Computed values

Calculations on Zn2GaAl3O8 [Cm] with PBE0@PBE yield a calculated direct band gap of 5.192 eV.

Calculations on Ga2AlP2N [P3m1] with MACE-MPA-0 (machine-learned potential) yield a C44 of 45.13 GPa, a Voigt-Reuss-Hill Poisson ratio ν_VRH of 0.291, an empirical Vickers hardness estimate of 7.273 GPa, a longitudinal acoustic velocity (polycrystalline average) of 6.463 km/s, a S-wave velocity of the polycrystalline material of 3.511 km/s and a Debye temperature (elastic) of 452.1 K.

With rSCAN, we obtain for TaMoSe4 [P-3m1] a DOS within ~0.4 eV of E_F of 0.332 states/eV per atom.

With PBEsol, we obtain for CoPdSi2 [P2_1] (under biaxial strain of +1% in the (001) plane) a DOS within ~0.2 eV of E_F of 0.422 states/eV per atom, a strain energy per atom of 1.744 meV per atom and a direction-averaged in-plane stress σ_ip (positive for tension) of 2.273 GPa.

With PBE0@PBE, we obtain for ZnTe ([110] axis strained uniaxially by +1.5%) a calculated direct band gap of 2.582 eV. As measured, unstrained ZnTe (F-43m) has a band gap of 2.26 eV (298 K).

Calculations on AlB5N6 [P-6m2] with PBE+D3(BJ) yield a mean atomic volume of 10 Å^3/atom.

Calculations on La2RuAlO6 [P4/mmm] with PBEsol yield a mean atomic volume of 11 Å^3/atom.

With PBE, we obtain for KScAlTaO6 [P4mm] a formation enthalpy of -2.8 eV per atom.

With PBEsol, we obtain for CsAu4Se3 [P4/mmm] (remark: doubtful: it includes the strain energy of another functional's geometry) a formation enthalpy of -0.1 eV per atom.

With PBE, we obtain for GeSi7 [P-4m2] (-3% biaxial strain in the (001) plane, other dimensions held) (remark: without LO-TO splitting) a highest optical phonon frequency at Γ of 526 cm⁻¹.

Calculations on In4GaP2As3 [R3m] with optB88-vdW yield a calculated band gap of 0.0 eV.

With MACE-MPA-0 (machine-learned potential), we obtain for 1T-PtTe2 (ε_biax = -1.5% in the (10-10) plane, all other strains zero) a strain energy per atom of 4.913 meV per atom and a direction-averaged in-plane stress σ_ip (positive for tension) of -2.094 GPa.

With PBEsol, we obtain for monoclinic InGaO3 a mean atomic volume of 12 Å^3/atom. In the lab, InGaO3 (P63/mmc) shows a volume of 11.42 Å³/atom (diffraction).

Calculations on Ga2Al2NSb3 [P-4m2] with PBE (remark: doubtful: it includes the strain energy of another functional's geometry) yield a formation enthalpy of 0.1 eV per atom.

Calculations on La2Au3Sb [Pmm2] (under biaxial strain of -0.5% in the (001) plane) with PET-MAD-S 1.6 (machine-learned potential) yield a mean atomic volume of 25 Å^3/atom.

With PET-OMat-S (machine-learned potential), we obtain for Nb3VC2 [P3m1] (sheared by +3.6% between the [0001] and [11-20] axes) a strain energy per atom of 3.043 meV per atom and a τ of 2.073 GPa.

Calculations on LaAgGe2O6 [P4/mmm] (8 GPa) with PBE yield a mean atomic volume of 11 Å^3/atom.

Calculations on Hf4SnGeSi2O16 [P-4m2] ([001] axis strained uniaxially by +0.8%) with PBEsol yield a mean strain normal to the load axis of -0.254 %.

With rev-vdW-DF2, we obtain for TiMoSTe3 [P3m1] (uniaxial [0001] strain of -2.25%, laterally clamped) a strain energy per atom of 1.897 meV per atom and a uniaxial stress (+ tensile, − compressive) of -1.086 GPa.

Calculations on SrPtSb [P-6m2] (under biaxial strain of -0.75% in the (0001) plane) with PBEsol yield a mean atomic volume of 26 Å^3/atom.

With PBE, we obtain for Na2Li2AsBr [R3m] a formation enthalpy of -0.8 eV per atom.

Calculations on In3Ga2AlSb6 [C2] with PET-OMat-S (machine-learned potential) yield a G_VRH of 21.55 GPa and a modulus of elasticity (Hill average) of 54.86 GPa.

With HSE06@PBE, we obtain for HfZrO4 [P-4m2] a calculated band gap of 6.3 eV.

Calculations on Ti2W2C3N [Fmm2] with MACE-MPA-0 (machine-learned potential) yield a formation enthalpy of -0.4 eV per atom.

Calculations on BaCO3 [R32] with SevenNet-l3i5 (machine-learned potential) yield a mean atomic volume of 18 Å^3/atom. In the lab, BaCO3 (Pnma) shows a volume of 15.23 Å³/atom (298 K, diffraction).

Calculations on Li2TaNbO6 [Amm2] (+3% biaxial strain in the (100) plane) with PBEsol (remark: doubtful) yield a directional harmonic mean hole mass ⟨1/m_h*⟩⁻¹ of 3.776 m_e.

Calculations on Hf3Ti2Ga3 [P6_3/mcm] (under biaxial strain of -0.8% in the (0001) plane) with r2SCAN yield a total magnetic moment per atom of 0.2 μ_B/atom.

Calculations on a free-standing 2D crystal of TaS2 with PBEsol yield a vacuum work function of 5.9 eV.

With PET-OMat-S (machine-learned potential), we obtain for Sn2PbSeTe2 [P3m1] (remark: without LO-TO splitting) a highest optical phonon frequency at Γ of 137 cm⁻¹.

With r2SCAN, we obtain for Sr2HfFeO6 [Fm-3m] (non-spin-polarized) a relative energy vs. the run started from ferromagnetic order of 901.8 meV per Fe atom.

With TPSS, we obtain for GeBi2SeTe3 [Imm2] (remark: doubtful: it includes the strain energy of another functional's geometry) a formation enthalpy of -0.1 eV per atom.

With PBEsol, we obtain for alpha-AlF3 [R-3c] (+1% biaxial strain in the (0001) plane) an out-of-plane strain normal to (0001) of -0.290 %.